* Ge2NI, sheet: PW91 electron affinity 4.3 eV
* ZrWC (space group P3m1): PET-OMAD-S (machine-learned potential) (remark: without LO-TO splitting) top optical phonon 609 cm⁻¹
* Ba3GeTe4 (space group Pm-3m): MACE-MPA-0 (machine-learned potential) energy of formation -1.2 eV per atom
* InAuO (space group Cmme): HSE06 theoretical band gap 0.0 eV
* fcc cobalt metal: PW91 net moment 1.6 μB per atom [experiment: saturation moment per atom = 1.74 μB (fcc, saturation magnetization)]
* YScGa$_4$N$_6$ (space group Cm), (100) in-plane biaxial strain of +0.8%: r2SCAN lattice constant a 5.775 Å, lattice constant b 10.20 Å, lattice constant c 5.264 Å, density 5.324 g/cm³, mean distance to the nearest neighbour 1.992 Å, shortest distance from Sc to its first shell of neighbours 2.126 Å
* ScTaP$_2$ (space group P3m1): PBEsol density of states within about 0.4 eV of the Fermi level 0.329 states/eV per atom, energy relative to the P-6m2 order with 30% unlike pairs 13.65 meV/atom
* CaMgHf₂P₄ (space group P4/mmm, #123): r2SCAN density of states within about 0.2 eV of the Fermi level 0.193 states/eV per atom, shear modulus (Hill average) 67.24 GPa, Young's modulus (Hill average) 165.8 GPa, elastic constant C11 226.6 GPa, elastic constant C12 35.18 GPa, elastic constant C13 38.83 GPa
* HfMoWTiO$_8$ (space group Pmmm), (100) in-plane biaxial strain of +1%: PET-OMat-S (machine-learned potential) (remark: doubtful: it relaxed to a cell whose proportions differ from the given one's by over 8%) energy relative to the unstrained cell 2.124 meV/atom, mean in-plane stress, positive in tension 2.808 GPa
* hexagonal cadmium(II) telluride: PBE+D3(BJ) theoretical smallest direct gap 0.779 eV [experiment: CdTe (P63mc): band gap = 1.47 eV (film, UV-Vis absorption)]
* Tl$_2$HI (space group P4/mmm), pressure: 1 GPa: LDA theoretical band gap 0.0 eV
* Hg$_4$ZnS$_2$Se$_3$ (space group Imm2): Stillinger-Weber (force field) volume 26 Å³ per atom